Calculations on In2GaN3 (No. 44) with SevenNet-l3i5+D3(BJ) (machine-learned potential) yield a mean atomic volume of 14.3 Å^3/atom.
With LDA, we obtain for HfTiS4 (No. 164) (+2% biaxial strain in the (0001) plane) a mean atomic volume of 19.6 Å^3/atom.
With PET-OMAD-S (machine-learned potential), we obtain for Ag9InSb2 (No. 187) a mean atomic volume of 18.9 Å^3/atom.
With PBEsol, we obtain for FePt2Mn (No. 47) (-2% uniaxial strain along [010]) a mean atomic volume of 13.5 Å^3/atom.
Calculations on CsLuCuO3 (No. 44) with PET-OMat-S (machine-learned potential) yield a mean atomic volume of 16.1 Å^3/atom.
Calculations on Au8S (No. 216) (at 4 GPa) with r2SCAN yield a mean atomic volume of 19.1 Å^3/atom.
Calculations on HfTiV2Si4 (No. 6) with PBE yield a mean atomic volume of 14.7 Å^3/atom.
With PBE, we obtain for NbTaSi2 (No. 123) a mean atomic volume of 17.1 Å^3/atom.
Calculations on NiAg4 (No. 12) with PBEsol yield a mean atomic volume of 15.4 Å^3/atom.
Calculations on tungsten mononitride (No. 225) with PBE yield a mean atomic volume of 10.3 Å^3/atom. In the lab, WN (P-6m2) shows a volume of 10.23 Å³/atom (diffraction).
Calculations on CuAl7 (P-6m2) with EAM (force field) yield a mean atomic volume of 16.3 Å^3/atom.
Calculations on CoCu (No. 187) (-2.4% biaxial strain in the (11-20) plane) with SevenNet-l3i5 (machine-learned potential) yield a mean atomic volume of 11.2 Å^3/atom.
With MACE-MPA-0 (machine-learned potential), we obtain for YLuSi2O7 (No. 12) a mean atomic volume of 13.1 Å^3/atom.
With SevenNet-0 (machine-learned potential), we obtain for NiPdAs (No. 189) a mean atomic volume of 14.1 Å^3/atom.
Calculations on Lu2MoN2O2 (No. 187) with PBEsol yield a mean atomic volume of 12.9 Å^3/atom.
Calculations on B3PAs2 (Imm2) (+2.4% biaxial strain in the (100) plane) with PET-MAD-S 1.6 (machine-learned potential) yield a mean atomic volume of 13.5 Å^3/atom.